DFT results

crystal  space group  system  theory  remark  result  measured
ThPt2  Fd-3m  on the lattice of ThIr2  GGA-PBEsol  -  Hill-averaged Poisson ratio 0.328; longitudinal acoustic velocity (polycrystalline average) 4.406 km/s; transverse wave speed cT in a polycrystalline solid 2.227 km/s; elastic Debye temperature θD 281.5 K  -
LiF  Fm-3m  -  LDA  -  Hill-averaged Poisson ratio 0.211; longitudinal acoustic velocity (polycrystalline average) 7.689 km/s; transverse wave speed cT in a polycrystalline solid 4.653 km/s; elastic Debye temperature θD 782.9 K  Poisson's ratio 0.225, longitudinal speed of sound 7.15 km/s (rock salt, polycrystal), transverse speed of sound 4.31 km/s, Debye temperature 734 K (from elastic constants measured near 0 K)
CdSe (cadmium selenide)  P3_221  -  PBE+D3(BJ)  doubtful  Hill-averaged Poisson ratio 0.197  CdSe (P63mc): Poisson's ratio 0.37
cubic perovskite lanthanum aluminum oxide  -  -  r²SCAN  -  Hill-averaged Poisson ratio 0.230; longitudinal acoustic velocity (polycrystalline average) 7.817 km/s; transverse wave speed cT in a polycrystalline solid 4.628 km/s; elastic Debye temperature θD 689.7 K  -
KBr  Fm-3m  on the lattice of KI  r²SCAN  -  Hill-averaged Poisson ratio 0.105; longitudinal acoustic velocity (polycrystalline average) 2.227 km/s; transverse wave speed cT in a polycrystalline solid 1.480 km/s; elastic Debye temperature θD 135.8 K  unstrained KBr (NaCl structure, Fm-3m): Poisson's ratio 0.283 (polycrystal, 298 K, Voigt-Reuss-Hill average of single-crystal constants, from single-crystal elastic constants), longitudinal speed of sound 3.032 km/s (polycrystal, derived from elastic constants and density, VRH average), transverse speed of sound 1.685 km/s (polycrystal, derived from elastic constants and density, VRH average); unstrained KBr (phase not stated): Debye temperature 177 K (79 to 417 K, calorimetric, Debye fit to specific heat over the temperature range)
TlCsBr3  Pm-3m  -  GGA-PBE  -  Hill-averaged Poisson ratio 0.346; longitudinal acoustic velocity (polycrystalline average) 2.347 km/s; transverse wave speed cT in a polycrystalline solid 1.138 km/s; elastic Debye temperature θD 110.8 K  -
cubic lead titanium oxide  -  -  GGA-PBE  -  Hill-averaged Poisson ratio 0.277; longitudinal acoustic velocity (polycrystalline average) 6.056 km/s; transverse wave speed cT in a polycrystalline solid 3.362 km/s; elastic Debye temperature θD 480.4 K  PbTiO3 (tetragonal perovskite, P4mm): Poisson's ratio 0.2; PbTiO3 (P4mm): Debye temperature 337 K (polycrystal, calorimetric, specific heat)
Au2Pb  Fd-3m  -  GGA-PBEsol  -  Hill-averaged Poisson ratio 0.399; longitudinal acoustic velocity (polycrystalline average) 2.939 km/s; transverse wave speed cT in a polycrystalline solid 1.203 km/s; elastic Debye temperature θD 146.6 K  Au2Pb (Pbcn): Debye temperature 140 K (from the low-temperature heat capacity, on a single crystal)